Q: What does DSH give for K2NiF4-type dibarium stannate?
A: The computed smallest direct gap is 5.977 eV.

Q: What does rSCAN give for MnN2Se2 (space group P-3m1, no. 164)?
A: The density of states within about 0.2 eV of the Fermi level is 0.127 states/eV per atom, the spin polarisation near the Fermi level is 94.53 % and the largest spin moment on one atom is 3.322 μB.

Task: estimate the r2SCAN+D3(BJ) result for C18H12Br4 (space group P-1).
Answer: energy of formation -0.03 eV/atom

Q: What does DFT (PBEsol) give for Al4FeMn3 (space group P4/mmm, no. 123) (under uniaxial strain of -3% in the [001] direction)?
A: The energy relative to the unstrained cell is 3.498 meV/atom and the uniaxial stress, positive in tension is -2.722 GPa.

Task: estimate the DFT (PBEsol) result for PuAs (space group Fm-3m).
Answer: density 11.18 g/cm³, mean distance to the nearest neighbour 2.872 Å, lattice constant a 5.744 Å and mean distance from the As site to its 6 nearest neighbours 2.872 Å
When it is measured, the density is 10.39 g/cm³ (NaCl type, X-ray density, X-ray diffraction) and a = 5.86 Å (NaCl type).

Task: estimate the MACE-MPA-0 (machine-learned potential) result for ZrSc2Sr3O9 (space group P-3m1, no. 164).
Answer: lowest optical phonon at the zone centre (negative if imaginary) -135.7 cm⁻¹

Q: What does r2SCAN meta-GGA give for Ga3InP2As2 (space group R3m, no. 160)?
A: The energy of formation is -0.42 eV/atom.

Q: What does HSE06 hybrid DFT give for PtCdIn (space group P4/nmm)?
A: The volume is 22.0 Å³/atom.

Q: What does TM give for InAuPdZr (space group F-43m, no. 216)?
A: The density of states within about 0.2 eV of the Fermi level is 0.435 states/eV per atom and the mean Fermi velocity is 5.695 10⁵ m/s.

Task: estimate the MACE-MPA-0 (machine-learned potential) result for HfNb3O8 (space group R-3m).
Answer: lowest optical phonon at the zone centre (negative if imaginary) 69.01 cm⁻¹

Q: What does r2SCAN+rVV10 give for Bi4SSeTe4 (space group R3m, no. 160) (under uniaxial strain of -2% in the [11-20] direction)?
A: The mean transverse strain is 0.674 %.

Task: estimate the DFT-LDA result for Ta5W4Ru (space group P4/mmm) (remark: doubtful: it includes the strain energy of another functional's geometry).
Answer: energy of formation -0.16 eV/atom

Q: What does DFT (PBEsol) give for Sc2Ni6B (space group Fm-3m) (remark: without LO-TO splitting)?
A: The top optical phonon is 626 cm-1.

Q: What does MS2 give for barium metaniobate (space group Pmma, no. 51) ((010)-plane biaxial strain: +0.8%)?
A: The computed band gap is 2.09 eV.
In the lab, unstrained BaNb2O6 (C2221) shows a band gap of 3.77 eV (powder, diffuse reflectance).

Q: What does r2SCAN meta-GGA give for tetragonal barium tungsten oxide ((001)-plane biaxial strain: -1.5%)?
A: The lattice constant a is 5.568 Å, the lattice constant c is 12.87 Å, the density is 6.414 g/cm³, the mean distance to the nearest neighbour is 1.951 Å, the shortest distance from W to its first shell of neighbours is 1.792 Å and the longest distance from W to its first shell of neighbours is 1.792 Å.
In experiments on unstrained BaWO4 (tetragonal, I41/a), a = 5.64, c = 12.7 Å and the density is 6.35 g/cm³.

Q: What does DFT (PBEsol) give for Co3FeV2 (space group C2, no. 5) (+4.5% equibiaxial strain in (001), other strain components zero)?
A: The computed band gap is 0.00 eV.

Q: What does DFT (PBEsol) give for Tl2GeBr3Cl2I (space group Cm, no. 8)?
A: The energy of formation is -0.80 eV/atom.

Q: What does DFT (PBEsol) give for VSc2AsO8 (space group I-4, no. 82) (under uniaxial strain of -1% in the [001] direction)?
A: The mean electron mass is 3.38 m_e.

Q: What does MACE-MPA-0 (machine-learned potential) give for MnPd2Pt9 (space group P4/mmm)?
A: The elastic constant C44 is 86.71 GPa, the Poisson's ratio (Hill average) is 0.365, the longitudinal speed of sound in a polycrystal is 4.198 km/s, the transverse speed of sound in a polycrystal is 1.934 km/s and the elastic Debye temperature is 260.6 K.

Q: What does PET-OMAD-S (machine-learned potential) give for NaLi2LaBi2 (space group P-3m1) (remark: without LO-TO splitting)?
A: The top optical phonon is 318 cm-1.

Q: What does WC give for Cr2Ti (space group Fd-3m, no. 227) (under an applied pressure of 16 GPa)?
A: The density of states within about 0.2 eV of the Fermi level is 0.520 states/eV per atom.

Q: What does r2SCAN meta-GGA give for Ti5CuNi2 (space group I4/mmm)?
A: The density of states within about 0.4 eV of the Fermi level is 1.459 states/eV per atom.

Q: What does PBEsol+SOC give for InZr2B (space group R-3m, no. 166)?
A: The energy of formation is -0.48 eV/atom.

Q: What does r2SCAN meta-GGA give for SnIr7 (space group Fm-3m, no. 225) (using the Pt7Sn cell parameters)?
A: The density of states within about 0.2 eV of the Fermi level is 0.831 states/eV per atom, the shear modulus (Hill average) is 138.5 GPa, the Young's modulus (Hill average) is 346.9 GPa, the elastic constant C11 is 389.9 GPa, the elastic constant C12 is 155.0 GPa and the elastic constant C44 is 154.7 GPa.